First-principles data

* Mg₂HgCdTe₄ (No. 156): HSE a-axis lattice constant 4.610 Å, length of lattice vector c 15.02 Å, crystal density 5.240 g/cc, mean nearest-neighbor separation 2.812 Å
* Mo₂VS₃Se₃ (No. 8): rev-vdW-DF2 a-axis lattice constant 15.40 Å, lattice parameter b 3.244 Å, length of lattice vector c 7.288 Å, crystal density 5.651 g/cc, mean nearest-neighbor separation 2.422 Å, β angle of the conventional unit cell 111.7 degrees
* Cu₂GaAlO₄ (No. 164), under biaxial strain of +1.6% in the (0001) plane: r²SCAN a-axis lattice constant 2.954 Å, length of lattice vector c 11.34 Å, crystal density 5.578 g/cc, mean nearest-neighbor separation 1.885 Å, shortest bond length from Ga to its first coordination sphere 1.986 Å, d_max from Ga to its first coordination shell 1.986 Å
* Cr₃Au₅ (No. 65), pressurized to 6 GPa: GGA-PBEsol (remark: not the ground state) a-axis lattice constant 7.088 Å, lattice parameter b 8.373 Å, length of lattice vector c 4.230 Å, crystal density 15.09 g/cc, mean nearest-neighbor separation 2.703 Å, shortest bond length from Cr to its first coordination sphere 2.638 Å
* NiCu3Al (I4mm), at 5 GPa: r²SCAN a-axis lattice constant 2.914 Å, length of lattice vector c 13.41 Å, crystal density 8.056 g/cc, mean nearest-neighbor separation 2.445 Å, shortest bond length from Cu to its first coordination sphere 2.435 Å, d_max from Cu to its first coordination shell 2.914 Å
* ScZr₅ (No. 8), pressurized to 0.5 GPa: r²SCAN a-axis lattice constant 11.69 Å, lattice parameter b 3.242 Å, length of lattice vector c 7.625 Å, crystal density 5.920 g/cc, mean nearest-neighbor separation 3.157 Å, shortest bond length from Sc to its first coordination sphere 3.158 Å
* ScMn₃Pd₁₂ (No. 123): GGA-PBEsol a-axis lattice constant 3.878 Å, length of lattice vector c 15.49 Å, crystal density 10.60 g/cc, mean nearest-neighbor separation 2.724 Å
* PdS₂Br₆ (No. 2), pressurized to 4 GPa: r2SCAN+rVV10 a-axis lattice constant 3.819 Å, lattice parameter b 7.271 Å, length of lattice vector c 8.356 Å, crystal density 4.951 g/cc, mean nearest-neighbor separation 2.266 Å, shortest bond length from S to its first coordination sphere 2.184 Å
* Ti5WFe4 (P4/mmm), at 4 GPa: r²SCAN a-axis lattice constant 2.946 Å, length of lattice vector c 15.12 Å, crystal density 8.185 g/cc, mean nearest-neighbor separation 2.555 Å, ⟨d_NN⟩ (Fe site, 8-fold coordination) 2.542 Å
* Mo₃Co₃Cu (No. 160), pressurized to 8 GPa: GGA-PBEsol a-axis lattice constant 2.611 Å, length of lattice vector c 44.03 Å, crystal density 10.12 g/cc, mean nearest-neighbor separation 2.517 Å, shortest bond length from Mo to its first coordination sphere 2.517 Å, d_max from Mo to its first coordination shell 2.904 Å
* Ge₆SSe₂Te₃ (No. 12), pressurized to 1.5 GPa: r²SCAN a-axis lattice constant 20.96 Å, lattice parameter b 4.048 Å, length of lattice vector c 6.973 Å, crystal density 5.997 g/cc, mean nearest-neighbor separation 2.802 Å, shortest bond length from Se to its first coordination sphere 2.787 Å
* wurtzite-stannite Cu₂CdGeS₄ (No. 31), uniaxially strained by +0.8% along [001]: HSE a-axis lattice constant 7.719 Å, lattice parameter b 6.565 Å, length of lattice vector c 6.368 Å, crystal density 4.532 g/cc, mean nearest-neighbor separation 2.292 Å, shortest bond length from S to its first coordination sphere 2.229 Å; vs experimental value: Cu2CdGeS4 (Pmn21): a = 7.705 Å (powder X-ray diffraction, on the paper's own axes); unstrained Cu2CdGeS4 (orthorhombic, Pmn21): density = 4.6 g/cm³ (from X-ray cell)
* AgNiIn₂ (No. 156): r²SCAN a-axis lattice constant 3.193 Å, length of lattice vector c 8.688 Å, crystal density 8.575 g/cc, mean nearest-neighbor separation 2.689 Å, shortest bond length from Ni to its first coordination sphere 2.577 Å, d_max from Ni to its first coordination shell 2.640 Å
* TiCrP (No. 189), under biaxial strain of +0.8% in the (0001) plane: r²SCAN a-axis lattice constant 6.429 Å, length of lattice vector c 3.207 Å, crystal density 5.678 g/cc, mean nearest-neighbor separation 2.403 Å, shortest bond length from Cr to its first coordination sphere 2.290 Å, d_max from Cr to its first coordination shell 2.832 Å; vs experimental value: unstrained TiCrP (P-62m): a = 6.4, c = 3.29 Å (diffraction)
* Rb₂Cu₂HfTe₄ (No. 12): r²SCAN a-axis lattice constant 15.71 Å, lattice parameter b 4.216 Å, length of lattice vector c 8.586 Å, crystal density 6.100 g/cc, mean nearest-neighbor separation 2.890 Å, β angle of the conventional unit cell 109.1 degrees
* ilmenite LiNbO₃: GGA-PBEsol a-axis lattice constant 5.193 Å, length of lattice vector c 14.16 Å, crystal density 4.456 g/cc, mean nearest-neighbor separation 1.936 Å; vs experimental value: a = 5.212, c = 14.356 Å (powder, Powder X-ray Rietveld refinement); LiNbO3 (trigonal, R3c): density = 4.64 g/cm³ (X-ray density)
* HfScRu (No. 47), uniaxially strained by -0.75% along [010]: r²SCAN a-axis lattice constant 4.584 Å, lattice parameter b 4.554 Å, length of lattice vector c 10.74 Å, crystal density 9.611 g/cc, mean nearest-neighbor separation 2.824 Å, shortest bond length from Sc to its first coordination sphere 2.746 Å
* wolframite-type GaTaO₄ (No. 13), under biaxial strain of +2% in the (001) plane: HSE a-axis lattice constant 4.688 Å, lattice parameter b 5.684 Å, length of lattice vector c 4.885 Å, crystal density 8.029 g/cc, mean nearest-neighbor separation 1.933 Å, shortest bond length from Ga to its first coordination sphere 1.954 Å; vs experimental value: GaTaO4 (P2/c): a = 4.592, b = 5.569, c = 4.965 Å (powder, Rietveld refinement, on the paper's own axes)
* C6H14O5 (C2), at 3 GPa: r2SCAN+D3(BJ) a-axis lattice constant 10.35 Å, lattice parameter b 7.076 Å, length of lattice vector c 4.789 Å, crystal density 1.646 g/cc, mean nearest-neighbor separation 1.049 Å
* YGa (Cmcm): r²SCAN a-axis lattice constant 4.338 Å, lattice parameter b 10.84 Å, length of lattice vector c 4.066 Å, crystal density 5.509 g/cc, mean nearest-neighbor separation 2.827 Å, shortest bond length from Ga to its first coordination sphere 2.601 Å; vs experimental value: a = 4.302, b = 10.86, c = 4.073 Å (diffraction, on the paper's own axes)
* In₃Al₃P₄As₂ (No. 156): HSE a-axis lattice constant 4.058 Å, length of lattice vector c 19.95 Å, crystal density 4.080 g/cc, mean nearest-neighbor separation 2.456 Å, shortest bond length from As to its first coordination sphere 2.439 Å, d_max from As to its first coordination shell 2.561 Å
* Te₂Se (No. 186), relaxed from P63mc: r2SCAN+D3(BJ) a-axis lattice constant 4.072 Å, length of lattice vector c 12.67 Å, crystal density 6.100 g/cc, mean nearest-neighbor separation 2.901 Å, shortest distance between tellurium and a neighbouring atom 2.848 Å
* NaBaAgHfS₄ (No. 82): HSE a-axis lattice constant 7.085 Å, length of lattice vector c 8.287 Å, crystal density 4.590 g/cc, mean nearest-neighbor separation 2.573 Å
* SnGe₆Se₃Te₄ (No. 160), under biaxial strain of -0.75% in the (0001) plane: r2SCAN+rVV10 a-axis lattice constant 4.077 Å, length of lattice vector c 75.09 Å, crystal density 5.998 g/cc, mean nearest-neighbor separation 2.765 Å, shortest bond length from Se to its first coordination sphere 2.669 Å, d_max from Se to its first coordination shell 3.113 Å
* Ge₂Si₇C₃ (No. 8): r²SCAN a-axis lattice constant 13.21 Å, lattice parameter b 3.447 Å, length of lattice vector c 8.238 Å, crystal density 3.469 g/cc, mean nearest-neighbor separation 2.033 Å, β angle of the conventional unit cell 105.2 degrees
* Cr₃PtAu₄ (No. 10): GGA-PBEsol a-axis lattice constant 5.608 Å, lattice parameter b 3.925 Å, length of lattice vector c 5.632 Å, crystal density 15.26 g/cc, mean nearest-neighbor separation 2.769 Å, β angle of the conventional unit cell 90.63 degrees
* C₄H₁₂Si (No. 62): r2SCAN+D3(BJ) a-axis lattice constant 12.74 Å, lattice parameter b 7.962 Å, length of lattice vector c 6.158 Å, crystal density 0.938 g/cc, mean nearest-neighbor separation 1.137 Å; vs experimental value: a = 13.131, b = 8.198, c = 6.329 Å (single crystal, 100 K, single-crystal X-ray diffraction, on the paper's own axes)
* In5GaP3Sb3 (P3m1): r²SCAN a-axis lattice constant 4.353 Å, length of lattice vector c 21.47 Å, crystal density 5.193 g/cc, mean nearest-neighbor separation 2.614 Å
* NbW₇ (No. 123): r²SCAN a-axis lattice constant 4.502 Å, length of lattice vector c 6.358 Å, crystal density 17.78 g/cc, mean nearest-neighbor separation 2.752 Å, shortest bond length from W to its first coordination sphere 2.748 Å, d_max from W to its first coordination shell 2.763 Å
* Sr₃Lu₄O₉ (No. 146): HSE a-axis lattice constant 5.882 Å, length of lattice vector c 24.87 Å, crystal density 7.397 g/cc, mean nearest-neighbor separation 2.241 Å
* LuNiGa5 (P4/mmm), +4.5% biaxial strain in the (001) plane: r²SCAN a-axis lattice constant 4.375 Å, length of lattice vector c 6.444 Å, crystal density 7.838 g/cc, mean nearest-neighbor separation 2.645 Å, shortest bond length from Ni to its first coordination sphere 2.531 Å, d_max from Ni to its first coordination shell 2.531 Å
* CsKMgPb (No. 11): r²SCAN a-axis lattice constant 7.129 Å, lattice parameter b 6.661 Å, length of lattice vector c 7.760 Å, crystal density 3.779 g/cc, mean nearest-neighbor separation 3.368 Å, β angle of the conventional unit cell 105.8 degrees